Simulation summary

compound  space group  system  method  remark  result  expt.
B4P2AsSb  R3m  (11-20) surface, 6.7 Å film  vdW-DF2  doubtful: it includes the strain energy of another functional's geometry  surface energy 0.98 J/m^2  -
trigonal S₃Ti₂  No. 163  neutral Ti vacancy (site 3 of 3), 40-site supercell  DFT (r2SCAN)  -  average outward breathing displacement of the defect's nearest neighbours 0.011 angstrom; maximum change in position of a host atom 0.203 angstrom  -
triclinic ordered SiSbTe₁.₅S₁.₅  No. 1  -  SevenNet-l3i5+D3(BJ) (machine-learned potential)  -  Hill shear modulus 10.78 GPa; aggregate Young's modulus Y (VRH) 28.16 GPa; maximum phonon frequency at Γ (simulation cell) 535.4 1/cm; mixing energy relative to SiSbTe₃ and SiSbS₃ in the R3̄ structure 17.92 meV per atom; ν (Hill average) 0.306  -
orthorhombic NbPt₂  No. 69  -  DFT (PBEsol)  -  average volume per atom 15.9 Å³/atom  NbPt2 (Immm): volume 15.60 Å³/atom (diffraction)
rhombohedral CdI₂  No. 166  two-dimensional crystal, 4L  r2SCAN+D3(BJ)-ATM  -  cleaving energy 0.17 J/m^2  -
tetragonal ordered Ba₀.₅Ca₀.₅MoO₄  No. 82  -  DFT (r2SCAN)  doubtful  directionally averaged hole effective mass (harmonic mean) 2.554 m_e  -
monoclinic NbS₆Sn₂  No. 12  -  r2SCAN-L  -  electronic density of states near the Fermi level (within about 0.4 eV) 0.283 states/eV per atom  -
monoclinic Se₆SnVZr  No. 8  two-dimensional crystal, 2L  rVV10  -  net magnetic moment μ 0.11 Bohr magnetons per atom  -
La3MnAlS7  P63  -  PBEsol+DMFT  not the ground state  largest persistent d-electron local moment in the paramagnet 4.699 μB; largest instantaneous d-electron local moment 4.731 μB  -
tetragonal NiPt₄V₅(101) surface  No. 123  7.9 Å thick film  DFT (r2SCAN)  -  average nearest-neighbor distance 2.514 angstrom; film thickness measured between the outermost atomic centers 7.432 angstrom; minimum distance between any two atoms 2.288 angstrom  -
monoclinic C₂Mo₃N₂Zr  No. 12  -  DFT (r2SCAN)  -  electronic density of states near the Fermi level (within about 0.2 eV) 0.229 states/eV per atom  -
LiO₆Si₂V clinopyroxene(110) surface  No. 15  12.5 Å thick film  HISS  -  net magnetic moment μ 0.20 Bohr magnetons per atom  -
orthorhombic Ag₂Au₆Ge  No. 65  neutral Ag on the Au site (next to 2 Ag, 7 Au and 2 Ge), relative to the pure elements, supercell of 27 atoms  PET-OMAD-S (machine-learned potential)  -  E_f -0.04 eV  -
trigonal Au₂NiSb₆(112̄0) surface  No. 162  13.6 Å thick film  DFT (PBEsol)  -  surface energy 0.66 J/m^2  -
Ti2Cu3NiAl2  Pn-3m  -  DFT (r2SCAN)  -  average volume per atom 13.1 Å³/atom  -
orthorhombic Al₃Nb₂TaW₆  No. 71  -  hybrid DFT (HSE06)  doubtful: it relaxed to a cell whose proportions differ from the given one's by over 8%  average volume per atom 16.2 Å³/atom  -
tetragonal AuFe₂Pt(110) surface  No. 123  3.8 Å thick film  PBEsol+SOC  -  E_vac − E_F 4.93 eV  -
monoclinic LaO₄Ta  -  Sc on the Ta site, 1/4 substitution  SCAN0  doubtful  calculated max. energy gap near E_F 3.047 eV  -
monoclinic ordered Hf₀.₅Ti₀.₅SSe  No. 12  -  PET-OMAD-S (machine-learned potential)  doubtful: it includes the strain energy of another functional's geometry  E_form -1.35 eV per atom  -
Ag₂LaLiP₂  -  slab cut parallel to the (101̄0) plane, ~15 Å thick, indexed on the ordered crystal's axes, outermost Ag replaced by Au  DFT (PBEsol)  -  VBM depth below vacuum 3.53 eV  -
FeB4  P63/mmc  (10-10) surface, 9.9 Å film  hybrid DFT (HSE06)  -  net magnetic moment μ 0.35 Bohr magnetons per atom  -
cubic ClNaO₃  -  Sr on the Na site, 1/8 substitution  r2SCAN+D4  -  substitutional energy 0.49 eV  -
ScAgZrSe4  Imma  N substituting for Se (next to 1 Ag, 2 Sc and 1 Zr), 1 in 32  hybrid DFT (HSE06)  -  calculated energy separation between the highest filled and lowest empty states 0.000 eV  -
rhombohedral BrClCs₂F₁₂  No. 148  -  DFT (PBEsol)  doubtful  electron effective mass m* 5.33 m_e  -
Mo3ReS7Te  Pm  -  vdW-DF-C09  -  electronic density of states near the Fermi level (within about 0.4 eV) 0.283 states/eV per atom; largest local spin magnetic moment μ_spin 0.001 μB  -
triclinic Cu₄P₃Se₄  No. 2  S on the P site (site 2 of 3), 1/12 substitution  DFT (PBEsol)  doubtful: the moment doesn't fit the electron count, so bands are partly filled on this k-mesh  net spin magnetic moment per cell 0.835 μB; largest local spin magnetic moment μ_spin 0.260 μB  -
rhombohedral AcCsS₂(112̄0) surface  No. 166  8.9 Å thick film  HSEsol  -  calculated E_g^dir 3.202 eV  -
tetragonal Br₂Cs(110) surface  No. 139  13.8 Å thick film  DFT (PBEsol)  -  CBM depth below vacuum 3.56 eV  -
tetragonal FePt₃  No. 123  Nb on the Fe site, 1/8 substitution  DFT (r2SCAN)  -  lattice parameter a 3.904 angstrom; unit cell dimension c 3.880 angstrom; average distance from the impurity site to the 12 nearest atoms 2.759 angstrom; ΔV/V (per-atom volumes) 0.917 %  -
Ca2Pd3Si  R-3m  Ge substituting for Si, 12.5% Ge  hybrid DFT (HSE06)  -  electronic density of states near the Fermi level (within about 0.4 eV) 0.232 states/eV per atom  -
In2Al2P3As  P3m1  neutral Al vacancy (next to 1 As and 3 P), 32-atom cell  DFT (r2SCAN)  -  average outward breathing displacement of the defect's nearest neighbours 0.072 angstrom; maximum change in position of a host atom 0.234 angstrom  -
La2PtNi3As4  C222  Ag substituting for Ni (5-fold site), 1 in 9  DFT-LDA  -  electronic density of states near the Fermi level (within about 0.4 eV) 0.461 states/eV per atom  -